DFT results

We ran DFT-HSE06 on monoclinic Sn2ZnO3 (#12) (remark: doubtful) and found that its calculated smallest direct gap is 0.409 eV.
We ran DFT-HSE06 on rhombohedral CaSnSe2 (#166) and found that its calculated smallest direct gap is 1.431 eV.
We ran DFT-HSE06 on rhombohedral CaBi2SnO6 (#146) (+1% strain along the [11-20] axis, no transverse cell relaxation) and found that its calculated smallest direct gap is 4.421 eV.
As measured, Cu3N (Pm-3m) has a smallest direct gap of 2.21 eV (film, deposited in pure N2 at 3.5 Pa, Tauc plot). When cubic Cu3N (#221) is calculated with AM05 (remark: doubtful: the gap is so narrow that the bands may be crossed or inverted), the calculated smallest direct gap is 0.618 eV.
When cubic ZnIr2S4 (#227) (keeping the ZnIr2Se4 lattice) is calculated with DFT-PBEsol, the calculated smallest direct gap is 0.754 eV.
In experiments on CdZnSe2 (alloy, F-43m), the band gap is 2.1 eV (experimental value quoted from Adachi's 2009 compilation). We ran DFT-HSE06 on CdZnSe2 (P63mc) and found that its calculated smallest direct gap is 1.710 eV.
In the lab, PbI2 (P-3m1) shows a band gap of 2.55 eV. We ran DD-r2SCANH on 6H-PbI2 (#156) and found that its calculated smallest direct gap is 3.494 eV.
When Kr (solid, Fm-3m) at ambient pressure is measured, the band gap is 11.61 eV. When cubic Kr (#223) (pressure: 6 GPa) is calculated with ωB97X, the calculated smallest direct gap is 13.15 eV.
We ran HSEsol on tetragonal YGaV2O8 (#82) and found that its calculated smallest direct gap is 3.312 eV.
When Ca3GeO (Imma) is measured, the optical gap is 0.8 eV (from a Tauc plot for a direct gap, at room temperature, by diffuse reflectance, on a pressed powder). We ran SCAN0 on cubic inverse perovskite Ca3GeO (uniaxially strained by -0.75% along [001]) and found that its calculated smallest direct gap is 1.291 eV, its strain energy per atom is 0.443 meV per atom and its axial stress under uniaxial loading (tensile positive) is -0.984 GPa.
When rhombohedral Cs4BeSb2 (#166) is calculated with DFT-HSE06, the calculated smallest direct gap is 1.784 eV.
When MgCd5Se4Te2 (P3m1) is calculated with SCAN0, the calculated smallest direct gap is 1.881 eV.